Calculated properties

[PET-OMAD-S (machine-learned potential)] Al₃In₂N₃Sb₂ [Cm]: E_form = -0.21 eV/atom
[PBEsol] CaTi₃O₆ [P4/mmm]: E_form = -2.76 eV/atom
[PBE] CoNiSi₄ [P4/nmm]: E_form = -0.44 eV/atom
[PBEsol] ZrPt₃S₆Se₂ [P3m1] (remark: doubtful: it includes the strain energy of another functional's geometry): E_form = -0.74 eV/atom
[SevenNet-l3i5 (machine-learned potential)] GeSi₂C₂Sn [P3m1]: E_form = 0.35 eV/atom
[LDA] Heusler MnCo₂Si [Fm3̄m] (remark: doubtful: it includes the strain energy of another functional's geometry): E_form = -0.44 eV/atom [observed: formation enthalpy -169 kJ/mol (at 298 K, by direct synthesis calorimetry)]
[optB86b-vdW] Sr₂ZrTiO₆ [P4/mmm] (remark: doubtful: it includes the strain energy of another functional's geometry): E_form = -3.45 eV/atom
[PBE] YAgAs₂ [P4/nmm]: E_form = -0.76 eV/atom
[PBEsol] Na₂PdI₆ [Fm3̄m]: E_form = -0.74 eV/atom
[SevenNet-l3i5+D3(BJ) (machine-learned potential)] LuLiH₂F₂ [R3m]: E_form = -1.95 eV/atom
[PBE] Ru₂IrNi [P3m1]: E_form = 0.02 eV/atom
[r2SCAN] RhPt [R3̄m]: E_form = -0.01 eV/atom
[PBEsol] Ta₅Al₂C₃ [R3̄m] (remark: doubtful: it includes the strain energy of another functional's geometry): E_form = -0.61 eV/atom
[PBE] LiCNi₃ [Pm3̄m]: E_form = -0.08 eV/atom
[rev-vdW-DF2] PtMoSe4 [P2/m]: E_form = -0.26 eV/atom
[LDA] CuSn₂SbBr₈ [P4mm] (remark: doubtful: it includes the strain energy of another functional's geometry): E_form = -0.65 eV/atom
[PBEsol] RbCuO [I4/mmm]: E_form = -0.98 eV/atom
[SevenNet-0 (machine-learned potential)] lanthanum phosphate [Cmcm]: E_form = -2.74 eV/atom [observed: LaPO4 (P21/c): formation enthalpy -1994 kJ/mol, or -3.445 eV/atom (powder, 298 K, oxide melt solution calorimetry)]
[PBE+D3(BJ)] Sn₄S₆TeSe [Pm]: E_form = -0.44 eV/atom
[PBEsol] AuCdIn₈ [C222]: E_form = -0.03 eV/atom
[PBEsol] KTl2AsO4 [I-42m]: E_form = -1.22 eV/atom
[PBE] HfSnS₄ [P4̄m2] (remark: doubtful: it includes the strain energy of another functional's geometry): E_form = -0.71 eV/atom
[PBEsol] GdScIr₄ [F4̄3m]: E_form = -0.74 eV/atom
[PBE] MgIr₂O₄ [Fd3̄m]: E_form = -1.12 eV/atom